Simulation summary

1. vacancy-ordered double perovskite Rb₂SnCl₆: DD-PBE0 calculated electronic band gap 5.64 eV; vs measured: optical gap = 4.42 eV (powder, diffuse reflectance)
2. Ag2 Al2 Mg1 (C2/m), biaxial ε_∥ = +1.2%, (001) plane: PET-MAD-S 1.6 (machine-learned potential) volume per atom 17.6 Å^3/atom
3. Cu1 Sn2 (Fm3̄m): LDA (remark: doubtful) mean density of states in a window of roughly ±0.2 eV centred on E_F 0.466 states/eV per atom, mean Fermi velocity ⟨v_F⟩ 11.10 10⁵ m/s
4. Al2 As1 In4 Sb5 (P3m1), biaxial ε_∥ = +2%, (0001) plane: AM05 volume per atom 32.8 Å^3/atom
5. Mg3ZnO4 (R-3m), -1.6% uniaxial strain along [1-100]: PBEsol minimum optical phonon frequency ω_min at the Γ point (imaginary modes negative) 121.2 cm⁻¹, isotropic average of the lattice thermal conductivity tensor at 300 K 12.00 W/mK, phonon thermal conductivity κ_ph in the plane normal to c at 300 K 15.07 W/mK, lattice thermal conductivity in the c direction at 300 K 5.854 W/mK, orientation-averaged phonon thermal conductivity at 300 K for isotopically pure material 12.54 W/mK
6. K1 La1 S1 Se1 (R3m): N12 volume per atom 29.9 Å^3/atom
7. Y2Se3 (C2/m): LDA (remark: without LO-TO splitting) top zone-centre optical mode 226 cm⁻¹
8. F6 Sr1 Ti1 (Fm3̄m): HSE12 calculated direct gap E_g,dir 7.820 eV
9. Ba1 Co1 Ge2 Rh1 (I4̄m2): r2SCAN electron-phonon resistivity at 300 K 21.2 μΩ·cm
10. FePtSi2 (P4/mmm): HSE06 mean density of states in a window of roughly ±0.2 eV centred on E_F 0.204 states/eV per atom, spin polarisation of the electronic states near the Fermi level 12.77 %, highest spin magnetic moment among all atomic sites 2.144 μ_B
11. Hf2 S3 Te3 W1 (P3m1): rVV10+SOC mean density of states in a window of roughly ±0.2 eV centred on E_F 0.355 states/eV per atom
12. Cu2TiP2 (P-3m1): r2SCAN volume per atom 14.3 Å^3/atom